Na3Y2BiSe6 (C2/m) was studied in r²SCAN+rVV10 shifted to the HSE06 gap, where its index of refraction at 589 nm for light polarized perpendicular to the ab-plane equals 2.62, its refractive index n_b at 589 nm equals 2.83 and its n_a(589 nm) equals 2.83.

CoNi6Rh2 (C2/m) was studied in DFT-r2SCAN, where its bulk modulus equals 224 GPa.

Within DFT-r2SCAN, Mg4Rh3 (#139) is found to have a bare plasma frequency ω_pl of 5.69 eV, an rms Fermi velocity ⟨v_F²⟩^(1/2) of 6.78 ×10⁵ m/s, a resistivity–mean free path product (ρλ) of 10.7 ×10⁻¹⁶ Ω m², a minimum plasma frequency of 5.50 eV, a ħω_p (max) of 5.78 eV and a resistivity × MFP along the best axis of 10.1 ×10⁻¹⁶ Ω m².

Na2SrPuF8 (#119) was studied in DFT-r2SCAN, where its calculated direct band gap equals 1.81 eV and its calculated fundamental gap including spin–orbit effects equals 1.71 eV.

Within r²SCAN+rVV10, C7H14ClNS2Sn (#2) is found to have an energy above the ground-state hull of 161 meV/atom, an atomisation energy per atom of 4.12 eV/atom, a crystallographic density D_x of 1.93 g/cm³ and a spin-orbit-corrected formation energy per atom of -0.185 eV/atom.

Tl2YUSe4 (#10) was studied in r²SCAN+rVV10, where its cell volume per atom equals 29 Å³ per atom.

Within DFT-r2SCAN, Ca2AgZn4Ge3 (P-4m2) is found to have an abs. cross section per particle volume (small sphere in water, 400–700 nm) of 11 μm²/μm³ and an abs. cross section per particle volume (small sphere in water, 700–1350 nm) of 7.6 μm²/μm³.

RbKFe2Br8 (#2) was studied in DFT-HSE06, where its calculated direct band gap equals 3.05 eV.

manganese monogermanide (#191) was studied in DFT-r2SCAN, where its J_s equals 0.85 T and its spin polarization at E_F equals -27 %. In experiments on MnGe (cubic B20 (FeSi type), P213), the saturation moment per atom is 1 μB (ceramic, high-field magnetisation).

Within DFT-r2SCAN, GdRuSi (#129) (remark: metallic, and in good metals electrons carry most of the heat) is found to have a K/G of 1.66, a longitudinal speed of sound of 4.72 km/s, a transverse elastic wave velocity v_t of 2.72 km/s, an average elastic wave velocity v_m of 3.02 km/s, a T_D of 334 K and a minimum lattice thermal conductivity of 0.78 W/m-K.

Sc3IrZn3Ge2 (#189) was studied in DFT-r2SCAN, where its DOS at the Fermi level equals 0.47 per eV per atom.

Within r²SCAN+U, AgNiInF6 (P-31c) is found to have a spacing between the uppermost valence band and the next one of like spin of 0.00 eV.

V2Fe4Al3 (#164) was studied in DFT-r2SCAN, where its modulus of rigidity equals 93.7 GPa, its modulus of elasticity equals 231 GPa, its Poisson ratio equals 0.23, its crystallographic density D_x equals 6.06 g/cm³, its B equals 144 GPa and its universal anisotropy index A^U equals 1.0.

Within DFT-r2SCAN, HoPd2Si (#62) is found to have a reflectance at 450 nm of 47 %, a reflectance at 550 nm of 53 %, a reflectance at 633 nm of 53 % and a reflectance at 650 nm of 52 %.

Within DFT-r2SCAN, Cs3LuSb2O6 (#164) is found to have a calculated direct band gap of 3.12 eV and a calculated fundamental gap including spin–orbit effects of 2.91 eV.

PdAgAu6 (#38) was studied in DFT-r2SCAN, where its number of electrons in occupied 4d states per Pd atom equals 9.5, its E_F-referenced center of mass of the occupied Pd 4d partial DOS equals -2.14 eV, its number of electrons in occupied 4d states per Ag atom equals 9.9, its E_F-referenced center of mass of the occupied Ag 4d partial DOS equals -4.56 eV, its number of electrons in occupied 5d states per Au atom equals 9.8 and its E_F-referenced center of mass of the occupied Au 5d partial DOS equals -4.19 eV.

YIrGa5 (#123) was studied in DFT-r2SCAN, where its closest Ir–Ga contact distance equals 2.54 Å, its nearest-neighbour spacing d(Ga–Ga) equals 2.68 Å and its closest Y–Ga contact distance equals 2.99 Å.

ScZr2Ir (#71) was studied in DFT-r2SCAN, where its modulus of rigidity equals 57.2 GPa, its modulus of elasticity equals 145 GPa, its Poisson ratio equals 0.27, its crystallographic density D_x equals 8.56 g/cm³, its B equals 104 GPa and its universal anisotropy index A^U equals 0.51.

Ti5V5Si6 (Amm2) was studied in DFT-r2SCAN, where its cell volume per atom equals 14 Å³ per atom.

CaNbO3 (#2) was studied in DFT-HSE06, where its calculated energy band gap equals 1.9 eV.

Within r²SCAN+rVV10, C18H11BrN3O4Re (#2) is found to have a cell volume per atom of 11 Å³ per atom.

Within DFT-r2SCAN, the 193Ir Mössbauer effect in Ir2CoGa (#123) is found to have an isomeric shift of iridium referred to Ir metal of -0.72 mm/s.

Pa2TeO8 (#12) was studied in r²SCAN shifted to the HSE06 gap, where its long-wavelength refractive index equals 2.16, its electronic part of the relative permittivity (ε_el) equals 4.65, its index of refraction at 589 nm equals 2.22, its long-wavelength birefringence equals 0.164, its birefringence (λ = 589 nm) equals 0.178 and its V_d equals 25.

Within DFT-r2SCAN, YBiO4 (P2/c) is found to have a K/G of 3.15, a longitudinal speed of sound of 5.00 km/s, a transverse elastic wave velocity v_t of 2.36 km/s, an average elastic wave velocity v_m of 2.66 km/s, a T_D of 336 K and a minimum lattice thermal conductivity of 0.97 W/m-K.

K2Cu3Ge5O14 (#2) was studied in r²SCAN+U, where its average Bader volume per K atom equals 20.7 Å3, its average Bader volume per Cu atom equals 10.3 Å3, its average Bader volume per Ge atom equals 7.6 Å3 and its average Bader volume per O atom equals 15.1 Å3.

Pu4ZrO10 (#166) was studied in DFT-HSE06, where its calculated energy band gap equals 2.4 eV.

Within DFT-r2SCAN, HfZr3Mn8 (R3m) is found to have a number of electrons in occupied 5d states per Hf atom of 3.2, an E_F-referenced center of mass of the occupied Hf 5d partial DOS of -1.84 eV, a number of electrons in occupied 4d states per Zr atom of 3.3, an E_F-referenced center of mass of the occupied Zr 4d partial DOS of -1.73 eV, a number of electrons in occupied 3d states per Mn atom of 5.7 and an E_F-referenced center of mass of the occupied Mn 3d partial DOS of -2.76 eV.

RbKSiSe3 (C2/m) was studied in r²SCAN+rVV10 shifted to the HSE06 gap, where its E_onset (direct absorption, α = 1/μm) equals 3.52 eV, its calculated absorption onset energy minus bandgap equals 0.64 eV, its E_onset (direct absorption, α = 10/μm) equals 4.16 eV, its direct-transition absorption coefficient α(589 nm) equals 0.00 per μm and its η_max of an ideal 0.5 μm thick solar cell (direct transitions only) equals 1.2 %.

Within r²SCAN+rVV10, Na3ScI4Br2 (#5) is found to have a closest Sc–Br contact distance of 2.67 Å, a closest Sc–I contact distance of 2.89 Å and a closest Na–Br contact distance of 2.92 Å.

Sc2Ni6Si (#12) was studied in DFT-r2SCAN, where its interband ε_2 at 3 eV equals 13 and its interband ε_2 at 5 eV equals 6.9.

Within DFT-r2SCAN, Cu11P3 (#38) is found to have a cell volume per atom of 12 Å³ per atom.

Mg5RhAu2In2 (#127) was studied in DFT-r2SCAN, where its reflectance at 450 nm equals 70 %, its reflectance at 550 nm equals 75 %, its reflectance at 633 nm equals 75 % and its reflectance at 650 nm equals 75 %.